{"compound": "Nb3Co8Al", "space_group": "P3m1", "system": "point defect V_Nb^0 (next to 1 Al, 12 Co and 3 Nb), supercell of 36 atoms", "method": "r2SCAN meta-GGA", "density of electronic states g(E) within roughly 0.4 eV on either side of the Fermi level [states/eV per atom]": 1.005, "electron spin polarization in an energy window around E_F [%]": -30.24, "net spin magnetic moment per cell [μ_B]": 38.95, "maximum local spin moment [μ_B]": 1.832}
{"compound": "Ti5WZn2", "space_group": "I4/mmm", "system": "(100) facet, 11.3-Å-thick slab", "method": "r2SCAN+SOC", "density of electronic states g(E) within roughly 0.2 eV on either side of the Fermi level [states/eV per atom]": 1.347}
{"compound": "PtS", "space_group": "P42/m", "method": "PET-OMat-S (machine-learned potential)", "V/N [Å³ per atom]": 17.5, "lab value": "PtS (P42/mmc): volume 18.36 Å³/atom (diffraction)"}
{"compound": "Al2GaB3N6", "space_group": "P31m", "method": "MACE-MPA-0 (machine-learned potential)", "V/N [Å³ per atom]": 8.4}
{"compound": "ordered Sc0.375In0.375Al0.25N", "space_group": "P3m1", "system": "point defect V_Sc^0, 32-atom host supercell, chemical potentials taken from the elemental phases", "method": "DFT (PBEsol)", "defect formation enthalpy ΔH_f [eV]": 9.70}
{"compound": "Mo3Ti2S5Se5", "space_group": "Cm", "method": "r2SCAN meta-GGA", "density of electronic states g(E) within roughly 0.4 eV on either side of the Fermi level [states/eV per atom]": 0.367}
{"compound": "Ti3Hf2C2N3", "space_group": "R-3m", "system": "point defect V_C^0, 40-atom host supercell, chemical potentials taken from the elemental phases", "method": "DFT (PBEsol)", "defect formation enthalpy ΔH_f [eV]": 1.26}
{"compound": "CaPtZnAl2", "space_group": "I4mm", "system": "(100) facet, 8.2-Å-thick slab", "method": "DFT-LDA", "remark": "doubtful: it includes the strain energy of another functional's geometry", "surface energy σ [J/m2]": 1.44}
{"compound": "K2HgTe2", "space_group": "C2/m", "system": "(001) surface, 8.4 Å film", "method": "PBEsol+D3", "IP [eV]": 4.04}
{"compound": "Zr5SnGe2", "space_group": "Fmmm", "system": "point defect Al_Ge, substituted fraction x = 1/8", "method": "HSE06 hybrid DFT", "substitution energy [eV]": 1.13}
{"compound": "ordered NiTe0.5Se1.5", "space_group": "R-3m", "system": "ultrathin sheet, layer count 2", "method": "rVV10", "cleavage energy E_cl [J/m2]": 0.57}
{"compound": "MgHfTi2O7", "space_group": "C2", "system": "point defect Ti_i^0, supercell of 33 atoms", "method": "DFT (PBEsol)", "remark": "doubtful: two programs disagree under PBEsol", "net spin magnetic moment per cell [μ_B]": 2}
{"compound": "PtNi3Al4", "space_group": "I4/mmm", "system": "point defect Cd_Al, substituted fraction x = 1/16", "method": "r2SCAN+SOC", "remark": "doubtful: it includes the strain energy of another functional's geometry", "substitution energy [eV]": 1.72}
{"compound": "RbCuCl3", "space_group": "I4/mcm", "system": "(100) surface, 3.5 Å film", "method": "r2SCAN meta-GGA", "surface energy σ [J/m2]": 0.17}
{"compound": "HfSnS2Te2", "space_group": "P2/m", "method": "r2SCAN+D3(BJ)", "ΔH_f [eV per atom]": -0.80}
{"compound": "FeRu3Zn12", "space_group": "Amm2", "method": "HSE12s", "density of electronic states g(E) within roughly 0.4 eV on either side of the Fermi level [states/eV per atom]": 0.196, "electron spin polarization in an energy window around E_F [%]": 16.64, "maximum local spin moment [μ_B]": 3.034}
{"compound": "Ga3BN2As2", "space_group": "Cm", "system": "point defect As_i^0, 32-atom host supercell, chemical potentials taken from the elemental phases", "method": "DFT (PBEsol)", "defect formation enthalpy ΔH_f [eV]": 2.83}
{"compound": "TiVSi4", "space_group": "C2/m", "method": "GAM", "remark": "doubtful: it includes the strain energy of another functional's geometry", "ΔH_f [eV per atom]": -0.86}
{"compound": "PtNi2", "space_group": "I4_1/amd", "system": "(001) facet, 22.0-Å-thick slab", "method": "DFT (PBEsol)", "density of electronic states g(E) within roughly 0.2 eV on either side of the Fermi level [states/eV per atom]": 1.572, "electron spin polarization in an energy window around E_F [%]": -59.37, "maximum local spin moment [μ_B]": 0.782}
{"compound": "HfTa5Mo4", "space_group": "P4/mmm", "system": "(101) surface, 9.5 Å film", "method": "DFT (PBEsol)", "surface energy σ [J/m2]": 3.13}
{"compound": "HfGe3Si2N8", "space_group": "C2/m", "system": "point defect As_N (next to 1 Ge, 1 Hf and 2 Si), substituted fraction x = 1/16", "method": "HSE06 hybrid DFT", "remark": "doubtful: it includes the strain energy of another functional's geometry", "substitution energy [eV]": 3.81}
{"compound": "IrZn15", "space_group": "P-6m2", "system": "point defect Cd_Zn (site 1 of 5), substituted fraction x = 1/45", "method": "HSE06 hybrid DFT", "substitution energy [eV]": 0.36}
{"compound": "In5GaTeSe5", "system": "ultrathin sheet", "method": "DFT-LDA", "remark": "doubtful", "IP [eV]": 5.87}
{"compound": "SrRh2SiGe", "space_group": "P4/nmm", "method": "HSE06 hybrid DFT", "calculated E_gap [eV]": 0.00}
{"compound": "MnFe3", "space_group": "P4/mmm", "system": "(110) surface, 7.8 Å film", "method": "PET-OMat-S (machine-learned potential)", "surface energy σ [J/m2]": 2.50}
{"compound": "Ca2YPt9", "space_group": "C2/m", "system": "Sc substituting for Ca, 1 in 6", "method": "DFT (PBEsol)", "substitution energy [eV]": -0.14}
{"compound": "BaWN3", "space_group": "P1", "method": "HSE06 hybrid DFT", "calculated largest eigenvalue gap in the neighborhood of the Fermi level [eV]": 1.805, "calculated HOMO-LUMO gap [eV]": 1.805}
{"compound": "CrCo", "space_group": "Pmma", "system": "(001) facet, 17.2-Å-thick slab", "method": "r2SCAN meta-GGA", "workfunction [eV]": 4.27}
{"compound": "Mg2Ir3Zn3", "space_group": "Amm2", "system": "(010) facet, 11.8-Å-thick slab", "method": "SCAN+rVV10", "workfunction [eV]": 4.70}
{"compound": "AuCuSn2", "space_group": "P1", "system": "point defect Ga_Sn (site 3 of 6), substituted fraction x = 1/12", "method": "vdW-DF2", "remark": "doubtful: it includes the strain energy of another functional's geometry", "substitution energy [eV]": -0.17}
{"compound": "YSc6Se8", "space_group": "I4/mmm", "system": "point defect I_Se (6-fold site), substituted fraction x = 1/16", "method": "DFT (PBEsol)", "density of electronic states g(E) within roughly 0.4 eV on either side of the Fermi level [states/eV per atom]": 0.432}
{"compound": "wolframite-type NiMoO4", "method": "PBEsol+DMFT", "remark": "not the ground state", "largest screened d-shell local moment in the paramagnetic phase [μ_B]": 1.814, "maximum equal-time d-shell moment [μ_B]": 1.872}